Calculated properties

B3LYP-D3(BJ) saddle energies with OrbMol vibrations in transition-state theory and a hole-coating simulation predicts that F3SiNHCH3 (T = 200 °C) has a log₁₀(exposure to coat the hole/(Pa·s)) of 7.91 and a common logarithm of the covered fraction of the less reactive surface of -1.78.
r2SCAN predicts that SrPtP(100) surface [P2<sub>1</sub>3] has a surface energy σ of 0.94 J/m².
r2SCAN gives ScMnCoSi<sub>2</sub> [I-4m2] a magnetic moment per atom of 0.72 Bohr magnetons per atom.
the study of a defect (r2SCAN+rVV10, against HSE06's band edges) gives hydrogen in an interstitial position in In2ThBr6 [C2/c, monoclinic] an E<sub>form</sub> (mid-gap Fermi level, growth conditions favoring the defect) of 1.54 eV.
r2SCAN predicts that sodium aluminium hydride [I4<sub>1</sub>/a] has a volume per atom of 11.3 Å³ per atom. In experiments on NaAlH4 (I41/a), the volume is 11.92 Å³/atom (diffraction).
r2SCAN gives LaEuPd<sub>6</sub> [P4/mmm] (remark: the magnetic order is undecided) a largest atomic magnetic moment of 6.51 Bohr magnetons, a saturation magnetisation μ_0M_s of 0.00 T, an unsigned degree of spin polarisation at E<sub>F</sub> of 0.0 % and an energy of the lowest non-ferromagnetic order relative to the ferromagnetic state of -3 meV per magnetic atom.
r2SCAN gives Ir<sub>5</sub>Ga<sub>3</sub>B<sub>2</sub> [P4/mbm] a D<sub>calc</sub> of 15.44 g/cc, an energy above the convex hull of competing phases of 129 meV/atom, an atomisation energy per atom of 5.91 eV per atom and a density of states at the Fermi energy of 0.23 per eV per atom.
r2SCAN+rVV10 predicts that AsTe<sub>3</sub> [C2/m] (no spin) has a heat of formation of 0.03 eV per atom.
GW (G0W0 from r2SCAN) gives InTiSBr<sub>5</sub> [P2/m] (start: r²SCAN) a computed energy gap of 3.22 eV.
HSE06 predicts that Cu<sub>2</sub>ZnHfTe<sub>4</sub> [P-42m] has a computed energy gap of 1.73 eV.
PBE gives Sr<sub>2</sub>ScSn<sub>2</sub> [Cmmm] a magnetic moment per atom of 0.00 Bohr magnetons per atom.
r2SCAN+rVV10 gives cubic perovskite barium tin oxide an acceptor ionisation energy in the hydrogen-like model of 152.72 meV, an a<sub>B</sub>* of a hydrogen-like acceptor of 3.0 Å, an ionisation energy of a hydrogen-like donor of 10.64 meV, a donor Bohr radius of 38.4 Å and an ε<sub>static</sub> (point-charge screening) of 17.6.